First-principles data

DFT (PBEsol) run on rhombohedral Ca₂ZrSnO₆ (calcium zirconium tin oxide) (space group #160), constrained to the Pb₂ZrSnO₆ lattice finished: hole mass (harmonic mean over directions) = 1.460 m_e
r2SCANh run on Hf2ZrS3Se3 (space group P3m1), -1.5% biaxial strain in the (0001) plane finished: calculated band gap = 0.7 eV
DFT (PBE) run on Fe3Co2Pt (space group P2/m) finished: volume = 12 Å³ per atom
DFT (PBEsol) run on cubic Rb₂SnCl₆ (rubidium tin chloride) (space group #225), P = 1 GPa finished: volume = 27 Å³ per atom [measured: Rb2SnCl6 (Fm-3m) at ambient pressure: volume = 28.94 Å³/atom (diffraction)]
MACE-MPA-0 (machine-learned potential) run on monoclinic Ge₁₃C₃ (space group #8) finished: volume = 18 Å³ per atom
HSE06@PBE run on tetragonal LaOI (space group #129) finished: calculated band gap = 5.1 eV [measured: optical gap = 4.82 eV (powder, diffuse reflectance edge)]
DFT (PBEsol) run on orthorhombic ZrTaSiGe (space group #25), (010) in-plane biaxial strain of +1% finished: density of states within about 0.2 eV of the Fermi level = 0.443 states/eV per atom, energy relative to the unstrained cell = 1.842 meV/atom, mean in-plane stress, positive in tension = 1.815 GPa
MACE-MPA-0 (machine-learned potential) run on cubic TaP (tantalum phosphide) (space group #225) finished: longitudinal speed of sound in a polycrystal = 5.291 km/s, transverse speed of sound in a polycrystal = 2.803 km/s, elastic Debye temperature = 379.9 K
DFT (PBE) run on rhombohedral ScInO₃ (scandium indium oxide) (space group #161), (0001) in-plane biaxial strain of -4.5% finished: lattice constant a = 5.213 Å, lattice constant c = 15.29 Å, density = 5.754 g/cm³, mean distance to the nearest neighbour = 2.045 Å, shortest distance from Sc to its first shell of neighbours = 2.028 Å, longest distance from Sc to its first shell of neighbours = 2.199 Å
DFT (PBE) run on Hf3As2S3 (space group P-62m) (remark: doubtful: it includes the strain energy of another functional's geometry) finished: formation energy = -1.1 eV per atom
MACE-MPA-0 (machine-learned potential) run on Nb₂W₂S₄Te₃Se, atomically thin sheet finished: formation energy = -0.6 eV per atom
r2SCAN meta-GGA run on Zr2InC MAX phase (space group P63/mmc) finished: formation energy = -0.9 eV per atom
MACE-MPA-0 (machine-learned potential) run on monoclinic ordered Ta₀.₅Nb₀.₅C (space group #8) finished: volume = 12 Å³ per atom
r2SCAN meta-GGA run on rhombohedral LiCr₃Zn₂O₈ (lithium chromium zinc oxide) (space group #166) finished: net magnetic moment = 0.5 μB per atom
PW91 run on HfTiS₂Se₂, atomically thin sheet, +0.5% uniaxial strain along the shortest lattice vector finished: ionization potential = 5.6 eV
SevenNet-l3i5 (machine-learned potential) run on Cu2In2S3Se (space group C2) finished: formation energy = -0.5 eV per atom
PET-OMAD-S (machine-learned potential) run on trigonal ordered Al₀.₂₅Ga₀.₇₅N (space group #156), -2.25% strain applied along the [112̄0] axis finished: lowest optical phonon at the zone centre (negative if imaginary) = 99.33 cm⁻¹
DFT (PBEsol) run on tetragonal Ga₂AlSb₃ (gallium aluminum antimonide) (space group #119) finished: calculated smallest direct gap = 0.360 eV
PET-OMAD-S (machine-learned potential) run on tetragonal AgSr₂CBr (space group #123) finished: volume = 24 Å³ per atom
PW91 run on orthorhombic CaCd₂ZnO₄ (calcium cadmium zinc oxide) (space group #38) finished: calculated smallest direct gap = 0.611 eV
revPBE+D3(BJ) run on rhombohedral AgAlSSe (space group #160), (0001) in-plane biaxial strain of -1.5% (remark: doubtful: so small a gap may close between the k-points) finished: calculated band gap = 0.0 eV
PET-OMAD-S (machine-learned potential) run on tetragonal TaCu intermetallic (space group #123) finished: shear modulus (Hill average) = 64.03 GPa, Young's modulus (Hill average) = 171.3 GPa, elastic constant C11 = 257.7 GPa, elastic constant C12 = 163.7 GPa, elastic constant C13 = 122.5 GPa, elastic constant C33 = 257.6 GPa
r2SCAN meta-GGA run on trigonal PtCu₂ intermetallic (space group #164) finished: density of states within about 0.2 eV of the Fermi level = 0.352 states/eV per atom, mean Fermi velocity = 8.420 10⁵ m/s
DFT-LDA run on TiCrC2 (space group P4/mmm) (remark: not the ground state; doubtful; without LO-TO splitting) finished: highest zone-center phonon frequency = 746 cm⁻¹
CHGNet 0.3.0 (machine-learned potential) run on WMoO6 (space group Amm2), -1% biaxial strain in the (001) plane finished: volume = 14 Å³ per atom
SCAN run on CsMnCl3 (space group R-3m) (remark: not the ground state) finished: net magnetic moment = 1.0 μB per atom
MACE-MPA-0 (machine-learned potential) run on HfZrSe4 (space group I-4m2), at 1.5 GPa (remark: without LO-TO splitting) finished: highest zone-center phonon frequency = 151 cm⁻¹
DFT (PBEsol) run on NbSSe, atomically thin sheet, biaxially strained in plane by -0.5% finished: calculated band gap = 0.0 eV
PET-OMAD-S (machine-learned potential) run on InGaO3 (space group R32) finished: volume = 11 Å³ per atom [measured: InGaO3 (P63/mmc): volume = 11.42 Å³/atom (diffraction)]
DFT (PBE) run on PtBi2 (space group P31m), -1% biaxial strain in the (0001) plane finished: density of states within about 0.2 eV of the Fermi level = 0.377 states/eV per atom, mean in-plane stress, positive in tension = -1.029 GPa
DFT (PBEsol) run on hexagonal Sn (space group #194) finished: density of states within about 0.2 eV of the Fermi level = 0.042 states/eV per atom
DFT (PBEsol) run on rhombohedral SbFeO₃ (space group #160) (remark: not the ground state) finished: largest spin moment on one atom = 2.941 μB